HSE06 gives Ga6P3As2Sb (P-4m2) (on the lattice of In6P3As2Sb) a computed E_gap of 0.00 eV. PET-OMat-S (machine-learned potential) gives W2MoNi (P4/mmm) a frequency of the lowest Γ-point optical mode (negative values denote imaginary frequencies) of 130.3 1/cm. In the lab, RuAl (Pm-3m) shows a bulk modulus of 208 GPa (polycrystal, experimental column of Table 8). r²SCAN gives B2 RuAl an incompressibility of 223 GPa. optB88-vdW gives Y3Zn2CdIn6 (C2/m) a density of states within about 0.4 eV of the Fermi energy of 0.391 states/eV per atom.